Crystal, Symmetry, Theory, Remark, Result, experimental value
triclinic PdTeBr₂, #2, r2SCAN+rVV10, -, "electron density-of-states effective mass 1.13 m₀; smallest principal value of the conduction-band effective mass tensor 0.46 m₀; effective electron mass mn* in the direction of largest mass 0.86 m₀; energy of the next band above the CBM at the same k-point, relative to the CBM 0.11 eV; m*_DOS,h 1.62 m₀; lowest hole effective mass in any crystal direction 0.56 m₀", -
tetragonal CaBN, #139, DFT-r2SCAN, -, theoretical density 2.58 g/cc; E_coh 5.38 eV/atom; density of states at the Fermi energy 0.224 per eV per atom, -
BaN, C2/m, DFT-HSE06, -, largest site-resolved magnetic moment 0.17 μ_B; μ_0M_s 0.06 T, -
MoSe2, P63/mmc, "a calculation of effective masses (r2SCAN on HSE06+D3's structure, without spin-orbit coupling)", -, lowest hole effective mass in any crystal direction 0.77 m₀; largest principal effective mass of holes 1.13 m₀; separation ΔE between the top valence band and the next lower band at the hole band edge 0.87 eV; minimum CB to CB+1 separation ΔE_min around the CBM 0.68 eV; minimum splitting between the top two valence bands near the VBM 0.33 eV, "MoSe2 (P63/mmc): hole mass 0.6 m_e (monolayer, 80 K, micro-ARPES)"
monoclinic LiNbI₂Cl₆, #10, r2SCAN+rVV10, -, net magnetization 0.00 μB/atom, -
orthorhombic Rb₂ZrSF₄, #71, the Bethe-Salpeter equation (on r2SCAN's bands), -, Eb^BSE (lowest singlet exciton) 1.876 eV; energy of the first bright exciton relative to the lowest singlet exciton 408 meV; energy of the first non-dark singlet exciton relative to the lowest singlet 408 meV; total oscillator strength f_tot of the first bright exciton 3.19 per nm³; oscillator strength of the first bright exciton along its strongest polarization direction 9.6 per nm³; energy of the lowest singlet exciton relative to the lowest triplet 49.9 meV, -
orthorhombic barium calcium phosphide BaCaP, #62, DFT-r2SCAN, -, volume per atom 29.8 Å³/atom, -
defect chalcopyrite ZnAl₂Se₄, -, DFT-r2SCAN, -, electron Fröhlich coupling constant α 0.53; Fröhlich polaron binding energy for electrons 19.5 meV; hole Fröhlich coupling constant α 1.32; Fröhlich polaron binding energy for holes 49.4 meV; mean longitudinal optical phonon energy ħω_LO 37 meV; high-frequency dielectric constant ε∞ used in the polaron model 5.64, -
trigonal Na₃Sb(AsF₆)₂F₆, #149, "r2SCAN, for one domain at 0 K", -, magnitude of d33 along [001] 0.0 pC/N, -
trigonal zinc chloride ZnCl₂, #152, r2SCAN+rVV10, -, lowest optical phonon frequency at Γ 52 cm^-1; maximum zone-center phonon frequency with LO-TO splitting 340 cm^-1; mean polar phonon frequency 116 cm^-1, -
CsAlGe2Te6, P1, DFT-PBE, -, heat of formation -0.37 eV/atom, -
LiBaF3, Pm-3m, "r2SCAN, of the electrons alone, at long wavelengths", -, birefringence Δn 0.000; refractive index 1.587, refractive index 1.64 (at 193 nm)
trigonal CoPtCu₂Au₇O₂, #156, r2SCAN+rVV10, -, volume per atom 14.3 Å³/atom, -
orthorhombic MoOClF, #71, "r2SCAN+rVV10, for the best-conducting or the mean polarisation", -, photon energy at which the imaginary part of the interband dielectric function reaches 1 (highest-conductivity polarization or polarization average) 0.61 eV; Epl of the lowest plasmon mode (best-conducting or average polarization) 2.45 eV, -
monoclinic barium palladium phosphide Ba₂PdP₃, #14, r2SCAN+rVV10, -, net magnetization 0.00 μB/atom, -
PdAsP, Cc, r2SCAN+rVV10, -, frequency of the lowest-lying optical mode 100 cm^-1; maximum zone-center phonon frequency with LO-TO splitting 400 cm^-1, -
ZnCN2, R-3m, DFT-HSE06, -, computed smallest direct gap 4.77 eV, -
Sc4N2S3, C2/m, DFT-HSE06, -, computed E_gap 2.38 eV, -
hexagonal Y-Ga-Al compound YGaAl, #187, r2SCAN+rVV10, -, theoretical density 4.85 g/cc; formation energy with respect to competing phases 25 meV atom⁻¹; E_coh 4.37 eV/atom; density of states at the Fermi energy 0.41 per eV per atom, -
cubic Li-Ti-Ir compound LiTiIr₂, #225, DFT-r2SCAN, -, theoretical density 13.55 g/cc; E_coh 5.84 eV/atom; density of states at the Fermi energy 0.53 per eV per atom, -
monoclinic CsAsO₂, #9, r2SCAN+rVV10, -, volume per atom 21.9 Å³/atom, -
cubic Ti-Pd-Ag-In compound Ti₂Pd₃AgIn₂, #224, DFT-r2SCAN, -, net magnetization 0.00 μB/atom, -
monoclinic SiICl, #11, HSE06+D3, -, computed E_gap 1.96 eV, -
tetragonal Th₂O₃Se, #129, r2SCAN+rVV10, -, net magnetization 0.00 μB/atom, -
monoclinic bismuth scandium oxide BiScO₄, #13, DFT-HSE06, -, computed smallest direct gap 2.61 eV, -
rhombohedral CdGa₂Ge₂Te₂Br₂, #166, r2SCAN+D4, -, theoretical density 5.26 g/cc; formation energy with respect to competing phases 2 meV atom⁻¹, -
trigonal Ca₂C₆Te, #164, DFT-PBE, -, heat of formation -0.41 eV/atom, -
ThRuSi3, I4mm, DFT-r2SCAN, -, "r2SCAN plasma frequency 3.73 eV; line resistivity at 8 nm linewidth and 300 K (square cross-section, r2SCAN) 38.3 μΩ cm; ρph(77 K) from Ziman's formula with r2SCAN 3.55 μΩ cm; temperature coefficient of the phonon-limited resistivity at 300 K in r2SCAN 0.386 % per K; r2SCAN Drude scattering time τ at 300 K 12.6 fs; ρ_max/ρ_min over crystal directions in r2SCAN 1.38", -
monoclinic Mg₄ScPS₄, #6, DFT-r2SCAN, or more, effective electron mass mn* in the direction of largest mass 50 m₀, -
tetragonal Ba-Mg-Pb compound BaMg₂Pb₂, #129, r2SCAN+rVV10, -, theoretical density 6.64 g/cc; formation energy with respect to competing phases -43 meV atom⁻¹; E_coh 2.92 eV/atom; density of states at the Fermi energy 0.236 per eV per atom, "density 6.5 g/cm³ (CaBe2Ge2 type, measured density)"
orthorhombic HCl, #36, DFT-r2SCAN, -, volume per atom 20.0 Å³/atom, volume 19.77 Å³/atom (diffraction)
tetragonal LiBH₄, #82, DFT-PBE, -, volume per atom 8.7 Å³/atom, -